Crystal, Space group, Case, experiment, Theory, Remark, Result
hexagonal Y3NiAlS7, No. 173, "biaxially strained by +2% in the (0001) plane, cell otherwise fixed", -, GGA-PBE, not the ground state, avg. NN distance rNN 2.447 Å
SnVS2Se2, -, "2D sheet, at the lattice parameters of SnHfS2Se2", -, WC, -, DOS within ~0.2 eV of EF 0.461 states/eV per atom; spin polarisation near the Fermi level 38.02 %; maximum local spin moment 0.619 Bohr magnetons
rhombohedral HfSi4C3Ge2, No. 160, -, -, rev-vdW-DF2, -, formation energy from the elements 0.04 eV atom⁻¹
trigonal ordered SnS0.75SeTe0.25, No. 156, "under uniaxial strain of +3% in the [0001] direction, other dimensions fixed", -, rev-vdW-DF2, -, "DOS within ~0.4 eV of EF 0.191 states/eV per atom; strain energy per atom 1.709 meV per atom; uniaxial stress (+ tensile, − compressive) 0.705 GPa"
orthorhombic HfSnO4, No. 65, uniaxially strained by -1.5% along [010], -, PET-MAD-S 1.6 (machine-learned potential), -, "strain energy per atom 3.663 meV per atom; uniaxial stress (+ tensile, − compressive) -6.430 GPa"
tetragonal Cs2LiInI6, No. 123, -, -, revPBE+D3(BJ), -, volume per atom 42.6 Å³/atom
BN, -, "2D sheet, -2.4% uniaxial strain along the shortest lattice vector", -, r²SCAN, without LO-TO splitting, top zone-centre optical mode 1440 1/cm
trigonal ordered Hg0.5Cd0.5Se, No. 156, at the lattice parameters of HgZnSe2, -, PET-OMat-S (machine-learned potential), -, arithmetic mean of the Voigt and Reuss shear moduli 9.04 GPa; Young's modulus (Voigt–Reuss–Hill average) 26.03 GPa; single-crystal elastic constant C11 82.34 GPa; single-crystal elastic constant C12 69.66 GPa; single-crystal elastic constant C13 61.73 GPa; single-crystal elastic constant C33 102.2 GPa
trigonal ordered Hf0.5Zr0.5Se2, No. 164, under biaxial strain of +1% in the (0001) plane, -, PET-OMAD-S+D3(BJ) (machine-learned potential), -, minimum optical phonon frequency ω_min at the Γ point (imaginary modes negative) 34.84 1/cm
rhombohedral La2LuInO6, No. 146, -, -, r²SCAN, -, volume per atom 15.3 Å³/atom
tetragonal Pb2AlTaO6, No. 123, -, -, HSE06@PBE, -, calculated minimum direct band gap 2.912 eV
GdAgGe, P-62m, +1.6% biaxial strain in the (0001) plane, unstrained GdAgGe (P-62m): volume = 20.92 Å³/atom (diffraction), GGA-PBEsol, -, volume per atom 20.7 Å³/atom
monoclinic ordered Ge0.25Si0.75, No. 8, "under uniaxial strain of +1.5% in the [100] direction, other dimensions fixed", -, LDA, -, calculated minimum direct band gap 0.626 eV
WO3, Pm-3m, "+3% biaxial strain in the (001) plane, other dimensions held", -, GGA-PBE, -, minimum optical phonon frequency ω_min at the Γ point (imaginary modes negative) -423.8 1/cm
tetragonal Ca3Hf3Cd2C2, No. 115, -, -, PET-MAD-S 1.6 (machine-learned potential), -, formation energy from the elements -0.15 eV atom⁻¹
orthorhombic Pb3ZrTi2O9, No. 65, -, -, mBJ, doubtful, harmonic mean of the directional hole effective masses 0.611 m0
NbRu11, R32, -, -, GGA-PBE, -, DOS within ~0.4 eV of EF 0.958 states/eV per atom
tetragonal SrZrIn3Sn3, No. 99, -, -, GGA-PBE, -, formation energy from the elements -0.25 eV atom⁻¹
cubic Mn3Ir20B6, No. 225, -, -, GGA-PBE, -, maximum local spin moment 3.650 Bohr magnetons
cubic Cd2Nb2O7, No. 227, -, volume = 12.67 Å³/atom (diffraction), MACE-MPA-0 (machine-learned potential), -, volume per atom 13.4 Å³/atom
rhombohedral ordered Al0.8Ga0.2N, No. 160, -, -, PET-MAD-S 1.6+D3(BJ) (machine-learned potential), -, arithmetic mean of the Voigt and Reuss shear moduli 128.2 GPa; Young's modulus (Voigt–Reuss–Hill average) 316.0 GPa; single-crystal elastic constant C11 408.5 GPa; single-crystal elastic constant C12 109.1 GPa; single-crystal elastic constant C13 71.90 GPa; single-crystal elastic constant C33 449.0 GPa
rock-salt HfN, Fm-3m, -, volume = 11.53 Å³/atom (diffraction), r2SCAN+SOC, -, volume per atom 11.6 Å³/atom
hexagonal Co3Au3Sn2, No. 187, -, -, PET-OMat-S (machine-learned potential), -, arithmetic mean of the Voigt and Reuss shear moduli 18.93 GPa; Young's modulus (Voigt–Reuss–Hill average) 53.72 GPa; single-crystal elastic constant C11 115.7 GPa; single-crystal elastic constant C12 104.7 GPa; single-crystal elastic constant C13 97.94 GPa; single-crystal elastic constant C33 177.3 GPa
WMoO6, Cmm2, +3% uniaxial strain along [001], -, GGA-PBEsol, -, calculated band gap 0.66 eV